DFT results

According to PBEsol, CrVO4-type InVO4 (uniaxial strain ε = -1.6% along [100]) (remark: without LO-TO splitting) has a maximum zone-center phonon frequency (no LO-TO splitting) of 929 cm^-1. Experiment gives unstrained InVO4 (Cmcm) a highest zone-centre phonon of 918 cm⁻¹ (Raman).
According to PBEsol, TiTaWAl (space group F-43m) (remark: without LO-TO splitting) has a maximum zone-center phonon frequency (no LO-TO splitting) of 324 cm^-1.
According to r2SCAN, Hf6MoWCo4 (space group I4/mmm) (on the lattice of Al6MoWCo4) (remark: without LO-TO splitting) has a maximum zone-center phonon frequency (no LO-TO splitting) of 297 cm^-1.
At the r2SCAN level, Zn7Se3Te4 (space group R3m) (remark: without LO-TO splitting) shows a maximum zone-center phonon frequency (no LO-TO splitting) of 233 cm^-1.
According to r2SCAN, orthorhombic Mg3ZnSe4 (space group Amm2) (+2% biaxial (010) strain at constant perpendicular cell length) (remark: without LO-TO splitting) has a maximum zone-center phonon frequency (no LO-TO splitting) of 300 cm^-1.
According to r2SCAN, Ge2BiSbSe5 (space group Cm) (+0.5% uniaxial strain along [100]) (remark: without LO-TO splitting) has a maximum zone-center phonon frequency (no LO-TO splitting) of 208 cm^-1.
According to SevenNet-l3i5 (machine-learned potential), tetragonal IrIn2 (space group P4/mmm) (remark: doubtful: it relaxed to a cell whose proportions differ from the given one's by over 8%; without LO-TO splitting) has a maximum zone-center phonon frequency (no LO-TO splitting) of 172 cm^-1.
According to PBEsol, orthorhombic tridymite (SiO2) (space group C2221) (-2% uniaxial strain along [001]) (remark: without LO-TO splitting) has a maximum zone-center phonon frequency (no LO-TO splitting) of 1238 cm^-1. In the lab, unstrained SiO2 (P42/mnm) shows a highest zone-centre phonon of 966.2 cm⁻¹ (Raman).
According to HSE06, La4Cu3Ge (space group Pmm2) (remark: without LO-TO splitting) has a maximum zone-center phonon frequency (no LO-TO splitting) of 149 cm^-1.
According to r2SCAN, cubic Fe2Pd (space group Fd-3m) (remark: without LO-TO splitting) has a maximum zone-center phonon frequency (no LO-TO splitting) of 420 cm^-1.
At the PET-OMAD-S (machine-learned potential) level, Hg4Zn3Se2Te5 (space group R3m) (remark: without LO-TO splitting) shows a maximum zone-center phonon frequency (no LO-TO splitting) of 212 cm^-1.
At the PBEsol level, tetragonal BaAu2P4 (space group I4/mmm) (remark: without LO-TO splitting) shows a maximum zone-center phonon frequency (no LO-TO splitting) of 445 cm^-1.
At the PBEsol level, tetragonal TaAu5 (space group P4/mmm) (remark: without LO-TO splitting) shows a maximum zone-center phonon frequency (no LO-TO splitting) of 171 cm^-1.
At the r2SCAN+D3(BJ) level, tellurantimony (Sb2Te3) (uniaxial strain ε = +0.8% along [1-100]) (remark: without LO-TO splitting) shows a maximum zone-center phonon frequency (no LO-TO splitting) of 172 cm^-1. Experimentally, unstrained Sb2Te3 (rhombohedral, R-3m) has a highest zone-centre phonon of 165 cm⁻¹ (Raman spectroscopy).
At the SevenNet-l3i5 (machine-learned potential) level, tetragonal Sc2HfGa (space group P4/mmm) (remark: without LO-TO splitting) shows a maximum zone-center phonon frequency (no LO-TO splitting) of 178 cm^-1.
At the PBEsol level, monoclinic Li2ThSnSe4 (space group P2/m) (biaxially strained by -2% in the (001) plane) (remark: without LO-TO splitting) shows a maximum zone-center phonon frequency (no LO-TO splitting) of 253 cm^-1.